Within DFT (LDA), InMn2AlSn2 in P4mm (spins alternating (001) planes) is found to have an average volume per atom of 18.1 Å^3/atom.
Within DFT-PBEsol, In4PAs2Sb in No. 121 is found to have an average volume per atom of 29.0 Å^3/atom.
Within PET-OMat-S (machine-learned potential), the indium gallium antimonide In4GaSb5 in No. 160 (at 1.5 GPa) is found to have an average volume per atom of 34.0 Å^3/atom.
BaSrNiWO6 in No. 216 (+1.6% uniaxial strain along [001]) was studied in DFT-PBEsol, where its average volume per atom equals 12.6 Å^3/atom.
TaNbAsP in No. 44 (+1% biaxial strain in the (001) plane) was studied in PET-MAD-S 1.6 (machine-learned potential), where its average volume per atom equals 16.8 Å^3/atom.
high quartz (silicon(IV) oxide) (+2% biaxial strain in the (11-20) plane) was studied in DFT-r2SCAN, where its average volume per atom equals 13.9 Å^3/atom. As measured, unstrained SiO2 (P6222) has a volume of 13.23 Å³/atom (diffraction).
zirconium chloride in No. 13 (-1.2% biaxial strain in the (010) plane) was studied in PBE+D3(BJ), where its average volume per atom equals 27.1 Å^3/atom. In experiments on unstrained ZrCl4 (P2/c), the volume is 27.82 Å³/atom (diffraction).
Within SevenNet-0 (machine-learned potential), the cerium nickel zirconium oxide Ce2NiZrO6 in No. 225 is found to have an average volume per atom of 13.3 Å^3/atom.
Ti6CN5 in No. 12 (+0.75% biaxial strain in the (100) plane) was studied in DFT-PBE, where its average volume per atom equals 9.8 Å^3/atom.
Within EAM (force field), intermetallic Ni2Al5 in No. 139 is found to have an average volume per atom of 13.4 Å^3/atom.
In3GaSe3S in No. 156 (-0.5% biaxial strain in the (0001) plane) was studied in PET-OMAD-S+D3(BJ) (machine-learned potential), where its average volume per atom equals 25.4 Å^3/atom.
Within MACE-MPA-0 (machine-learned potential), intermetallic TiVFe2 in No. 123 is found to have an average volume per atom of 12.4 Å^3/atom.
Within PET-OMat-S (machine-learned potential), Hf3NbSi8 in C222 is found to have an average volume per atom of 15.8 Å^3/atom.
the iron cobalt lead silicide Fe2Co4PbSi in No. 166 (+0.5% biaxial strain in the (0001) plane) was studied in DFT-PBE, where its average volume per atom equals 12.8 Å^3/atom.
Within PET-MAD-S 1.6 (machine-learned potential), intermetallic PdIn in No. 156 is found to have an average volume per atom of 19.3 Å^3/atom.
Within PET-MAD-S 1.6 (machine-learned potential), GeSi4 in R-3m (+0.75% uniaxial strain along [1-100]) is found to have an average volume per atom of 20.7 Å^3/atom.